DFT results

| Crystal | Space group | Functional | V/N [Å^3/atom] | observed |
|---|---|---|---|---|
| C12H8Br2CuN4 | P-1 | r²SCAN+D3(BJ) | 11.7 | volume = 12.29 Å³/atom (298 K, diffraction) |